Computed values

4H-Ag in P63/mmc, +1.5% shear strain between [0001] and [11-20] by r2SCAN meta-GGA -> avg. NN distance r<sub>NN</sub> 2.887 angstrom, minimum first-shell distance around Ag 2.887 angstrom, maximum first-shell bond length around silver 2.923 angstrom
cubic Zr<sub>2</sub>La<sub>2</sub>O<sub>7</sub> in Fd-3m, uniaxial strain ∥ [001]: -1.6% by PET-OMAD-S (machine-learned potential) -> mean atomic volume 14 Å³ per atom; vs experiment: unstrained Zr2La2O7 (Fd-3m): volume = 14.35 Å³/atom (diffraction)
hexagonal VMoSe<sub>4</sub> in P-6m2, under biaxial strain of -2.25% in the (0001) plane by DFT-LDA -> max. atomic spin moment m<sub>s</sub> 0.622 μB
rhombohedral Ta<sub>2</sub>LiNaO<sub>6</sub> in R3 by MACE-MPA-0 (machine-learned potential) -> elastic tensor component C<sub>44</sub> 65.40 GPa, Hill-averaged Poisson ratio 0.222, longitudinal wave velocity of the polycrystalline aggregate 5.348 km s⁻¹, S-wave velocity of the polycrystalline material 3.198 km s⁻¹, θ<sub>D</sub>^el 463.8 K
trigonal ordered Ta<sub>0.5</sub>Nb<sub>0.5</sub>P in P3m1 by DFT (PBEsol) -> E<sub>form</sub> -0.1 eV/atom
CuAu-type BiNa, at 1.5 GPa by revPBE (remark: without LO-TO splitting) -> highest optical phonon frequency at Γ 164 cm^-1
InGa2AlSb4 in Cm by HSE06@PBE -> theoretical electronic band gap 0.8 eV
hexagonal GaP by GW (G0W0@PBE) -> theoretical electronic band gap 1.9 eV; vs experiment: GaP (P63mc): band gap = 2.19 eV (nanostructure, film, 10 K, photoluminescence excitation)
monoclinic ordered SrI<sub>0.25</sub>Cl<sub>1.75</sub> in Pm by PET-OMat-S (machine-learned potential) -> E<sub>form</sub> -2.5 eV/atom
Ni3Pb2 in R-3m by PET-OMat-S (machine-learned potential) -> B<sub>0</sub> 94 GPa
orthorhombic PtSr<sub>2</sub>O<sub>2</sub>S<sub>2</sub> in Imm2, at 9 GPa by DFT (PBE) -> mean atomic volume 18 Å³ per atom
orthorhombic SiC<sub>3</sub> in Imm2, uniaxial strain ∥ [100]: +1% by PET-OMat-S (machine-learned potential) -> mean atomic volume 8 Å³ per atom
monoclinic Y<sub>2</sub>GeSiO<sub>7</sub> in Cm by DFT (PBE) -> CBM effective mass 0.49 m_0
monoclinic ordered Ge<sub>0.5</sub>Si<sub>0.5</sub>O<sub>2</sub> in P2/c by PET-OMAD-S (machine-learned potential) -> mean atomic volume 8 Å³ per atom
Pt2LaZn in P4/mmm by PW91 -> θ<sub>D</sub>^el 182.8 K
hexagonal Al<sub>5</sub>Nb in P6<sub>3</sub>22 by AM05 -> mean atomic volume 16 Å³ per atom
orthorhombic TiZr<sub>2</sub>SiO<sub>8</sub> in Cmmm, uniaxial strain ∥ [100]: -2% by DFT (PBE) -> maximum first-shell bond length around silicon 1.869 angstrom, strain averaged over the two transverse directions 0.449 %
hexagonal Mn<sub>2</sub>P in P-62m, ferromagnetic by DFT-LDA (remark: doubtful: the average over energy may be far from the value at the Fermi level itself, and can even change the other way) -> mean density of states in a window of roughly ±0.2 eV centred on E<sub>F</sub> 0.990 states/eV per atom
Ag2LiSbI6 in P4/m by PBE+D3(BJ) -> mean atomic volume 35 Å³ per atom
NbWS2Se2, sheet by DFT (PBEsol) -> cell length a 3.295 angstrom, unit cell dimension b 5.717 angstrom, avg. NN distance r<sub>NN</sub> 2.451 angstrom, separation of the outermost nuclei along the surface normal 3.241 angstrom
B20 RuGe, at 2 GPa by r2SCAN meta-GGA -> mean atomic volume 14 Å³ per atom
Si8C7Ge in P3m1 by revPBE -> theoretical electronic band gap 0.0 eV
polar orthorhombic HfO<sub>2</sub> in Pca2<sub>1</sub>, under biaxial strain of +0.75% in the (001) plane by PET-OMAD-S (machine-learned potential) -> mean atomic volume 11 Å³ per atom; vs experiment: unstrained HfO2 (P21/c): volume = 11.53 Å³/atom (diffraction)
monoclinic TaLaSr<sub>2</sub>P<sub>4</sub> in C2/m by LAK -> theoretical electronic band gap 0.0 eV